We ran GGA-PBEsol on CuPt-ordered GaAlAs2 (+1.2% uniaxial strain parallel to [0001]) and found that its average volume per atom is 23.2 Å^3/atom.

When RbKBrI (P4/mmm) (+3.6% biaxial strain in the (001) plane) is calculated with GGA-PBE, the average volume per atom is 48.1 Å^3/atom.

We ran LDA on anatase TiO2 and found that its average volume per atom is 11.1 Å^3/atom. In the lab, it shows a volume of 12.01 Å³/atom (diffraction).

When Bi2TiAlO6 (P4/mmm) (at 3 GPa) is calculated with MACE-MPA-0 (machine-learned potential), the average volume per atom is 11.6 Å^3/atom.

When TiSnTaS6 (P3m1) is calculated with r2SCAN+D3(BJ), the average volume per atom is 20.4 Å^3/atom.

We ran AM05 on Ta2Si3Ge (Amm2) and found that its average volume per atom is 14.7 Å^3/atom.

When B1 NbC is calculated with optB88-vdW, the average volume per atom is 11.4 Å^3/atom. Experimentally, it has a volume of 11.16 Å³/atom (diffraction).

We ran PBE+U on Ca2CoAl3O8 (P2_1) and found that its average volume per atom is 13.4 Å^3/atom.

When SrTiO3 (P6_3/mmc) (+1.2% isotropic strain within the (0001) plane) is calculated with PET-OMAD-S (machine-learned potential), the average volume per atom is 12.4 Å^3/atom. In experiments on unstrained SrTiO3 (Pm-3m), the volume is 11.85 Å³/atom (diffraction).

When ZnGaAlO4 (Imma) is calculated with GGA-PBEsol, the average volume per atom is 9.9 Å^3/atom.

We ran PET-OMat-S (machine-learned potential) on Ga3B2N5 (I-4m2) and found that its average volume per atom is 9.2 Å^3/atom.

We ran GGA-PBEsol on NaLuHf2O6 (Pmm2) and found that its average volume per atom is 13.4 Å^3/atom.

When HfZr2Al2N5 (R-3m) is calculated with GGA-PBEsol, the average volume per atom is 10.4 Å^3/atom.

When MgMnF4 (Cmmm) (+2% uniaxial strain parallel to [010]) is calculated with GGA-PBE, the average volume per atom is 12.7 Å^3/atom.

We ran GGA-PBE on Mn2Pd3Ag3 (I4mm) (-1.5% uniaxial strain along [001]) and found that its average volume per atom is 16.0 Å^3/atom.

We ran GGA-PBE on Sr2CuO3 (Immm) (-1.5% uniaxial strain parallel to [010]) and found that its average volume per atom is 14.8 Å^3/atom. When unstrained Sr2CuO3 (Immm) is measured, the volume is 14.54 Å³/atom (diffraction).

We ran MACE-MPA-0 (machine-learned potential) on IrNiGe (Amm2) and found that its average volume per atom is 13.6 Å^3/atom.

When GeSiN2O (P2_1) (-1% uniaxial strain parallel to [010]) is calculated with PET-OMAD-S (machine-learned potential), the average volume per atom is 12.8 Å^3/atom.

We ran r²SCAN on Y3GeN3O2 (Fmm2) and found that its average volume per atom is 12.6 Å^3/atom.

We ran PET-OMat-S (machine-learned potential) on Ni4GeSi3 (R3) (-3% isotropic strain within the (10-10) plane) and found that its average volume per atom is 11.7 Å^3/atom.

When CdS (R3m) is calculated with Stillinger-Weber (force field), the average volume per atom is 24.8 Å^3/atom. When CdS (F-43m) is measured, the volume is 24.81 Å³/atom (diffraction).

When PbSiC2 (P6_3mc) is calculated with GGA-PBE, the average volume per atom is 14.3 Å^3/atom.

When thortveitite-type Cd2As2O7 is calculated with CHGNet 0.3.0 (machine-learned potential), the average volume per atom is 14.5 Å^3/atom. In experiments on it, the volume is 13.55 Å³/atom (293 K, diffraction).

We ran PET-OMat-S (machine-learned potential) on YAl2Si2 (P-3m1) (+2.4% uniaxial strain parallel to [1-100]) and found that its average volume per atom is 20.4 Å^3/atom. Experiment gives unstrained YAl2Si2 (P-3m1) a volume of 20.06 Å³/atom (diffraction).

We ran GGA-PBE on CdSnO3 (R32) (+3% isotropic strain within the (0001) plane) and found that its average volume per atom is 13.9 Å^3/atom.

When rock-salt ScAs (Fm-3m) is calculated with PET-MAD-S 1.6 (machine-learned potential), the average volume per atom is 20.6 Å^3/atom. In the lab, it shows a volume of 20.39 Å³/atom (diffraction).

We ran r²SCAN on Na2VNbO6 (Fm-3m) and found that its average volume per atom is 11.2 Å^3/atom.

We ran rVV10 on PbBr2 (P3m1) and found that its average volume per atom is 35.5 Å^3/atom. Experimentally, PbBr2 (Pnma) has a volume of 30.32 Å³/atom (diffraction).

When Ni2Cu3Co3 (P-6m2) is calculated with EAM (force field), the average volume per atom is 12.6 Å^3/atom.

We ran r²SCAN on Hf3ZrN4 (C2/m) (+1.5% uniaxial strain along [010]) and found that its average volume per atom is 11.7 Å^3/atom.

When LiSbOSe (R3m) is calculated with GGA-PBEsol, the average volume per atom is 16.9 Å^3/atom.

We ran GGA-PBE on cubic perovskite BaRuO3 and found that its average volume per atom is 13.4 Å^3/atom. Measurements on BaRuO3 (R-3m) find a volume of 13.78 Å³/atom (diffraction).